DFT (PBEsol) run on Ni4GeSi [P-6m2], at 5 GPa finished: lattice constant a = 3.897 Å, lattice constant c = 4.922 Å, density = 8.605 g/cm³, mean distance to the nearest neighbour = 2.307 Å, shortest distance from Ge to its first shell of neighbours = 2.250 Å, longest distance from Ge to its first shell of neighbours = 2.574 Å
DFT (PBEsol) run on vanadium germanide (VGe3) [Pm-3n, #223], uniaxial strain ∥ [111]: +0.75% finished: net moment = 0.38 μB/atom
PBE0@PBE run on Zn2HfSnO6 [R3] finished: calculated smallest direct gap = 5.330 eV
PW91 run on cesium rubidium bromide (Cs5RbBr6) [P2/m, #10], uniaxial strain ∥ [100]: -1.6% (remark: doubtful) finished: hole mass (harmonic mean over directions) = 1.341 m_e
DFT (r2SCAN) run on NbCrS2O10 [P4, #75] (remark: doubtful: the cells may be in different spin or electronic states, so their differences needn't come from the stated change) finished: density of states within about 0.4 eV of the Fermi level = 0.212 states/eV per atom, spin polarisation near the Fermi level = 36.11 %, largest spin moment on one atom = 2.502 μB
rev-vdW-DF2 run on In4AlP5 [R3m] finished: mean electron mass = 0.06 m_e
GLLB-SC run on Ge2Bi2SeTe4 [Cm, #8] finished: hole mass (harmonic mean over directions) = 0.193 m_e
DFT (r2SCAN) run on iron lanthanum bismuth oxide (FeLa2BiO6) [R-3, #148], uniaxial strain ∥ [1-100]: +1.6% finished: largest spin moment on one atom = 4.089 μB, energy relative to the unstrained cell = 1.579 meV/atom, uniaxial stress, positive in tension = 2.180 GPa
DFT-LDA run on WCs4SO6 [P3, #143] (remark: doubtful) finished: mean electron mass = 5.52 m_e
PET-OMat-S (machine-learned potential) run on wurtzite GaP [P63mc] finished: volume = 20.9 Å³/atom; vs experiment: GaP (F-43m): volume 20.24 Å³/atom (diffraction)
GFN1-xTB (tight binding) run on alpha-Si3N4, biaxially strained by -1% in the (0001) plane finished: volume = 11.3 Å³/atom; vs experiment: unstrained Si3N4 (P31c): volume 10.49 Å³/atom (diffraction)
RPBE run on LuAg2In [Fm-3m] finished: density of states within about 0.2 eV of the Fermi level = 0.367 states/eV per atom, mean Fermi velocity = 7.697 10⁵ m/s
DFT (r2SCAN) run on tin vanadium selenide (Sn2VSe6), two-dimensional crystal, ε_biax = +3% in plane finished: work function = 6.09 eV
EAM (force field) run on Ag, at a pressure of 4.5 GPa finished: volume = 16.4 Å³/atom; vs experiment: Ag (Fm-3m) at ambient pressure: volume 17.06 Å³/atom (diffraction)
GFN1-xTB (tight binding) run on Sn3Si [P-4m2] finished: volume = 30.6 Å³/atom
DFT (PBEsol) run on LiCs2SbBr6 [Amm2, #38] finished: hole mass (harmonic mean over directions) = 1.549 m_e
DFT (PBE) run on lanthanum yttrium aluminum oxide (LaYAl2O6) [R32, #155] finished: lattice constant a = 5.362 Å, lattice constant c = 13.00 Å, density = 5.813 g/cm³, mean distance to the nearest neighbour = 2.003 Å, shortest distance from La to its first shell of neighbours = 2.415 Å, longest distance from La to its first shell of neighbours = 2.415 Å
DFT (PBE) run on Ge4SSe3 [Cm, #8] finished: mean electron mass = 0.24 m_e
DFT (PBEsol) run on barium lead tin oxide (BaPbSn2O6) [Amm2, #38], biaxially strained by -1% in the (001) plane finished: longest distance from O to its first shell of neighbours = 2.077 Å, strain normal to the (001) plane = 0.697 %
vdW-DF-cx run on Hf3Si3N8 [R3, #146] finished: hole mass (harmonic mean over directions) = 1.477 m_e
DFT (PBE) run on Sr-Fe-Al compound Sr2Fe2Al [C2, #5] finished: net moment = 0.00 μB/atom
DFT (PBE) run on Zn2Mn6BN [P4/mmm, #123] finished: net moment = 1.39 μB/atom
SevenNet-l3i5+D3(BJ) (machine-learned potential) run on W2SSe2Te [P3m1, #156], ordered P3m1 structure with 13% unlike-atom pairs (remark: doubtful: a label or description may not fit the structure that was computed) finished: energy relative to the P3m1 order with 22% unlike pairs = 4.858 meV/atom
DFT (PBEsol) run on Ni-Au-Sn compound Ni3Au3Sn2 [P-6m2, #187] finished: calculated band gap = 0.00 eV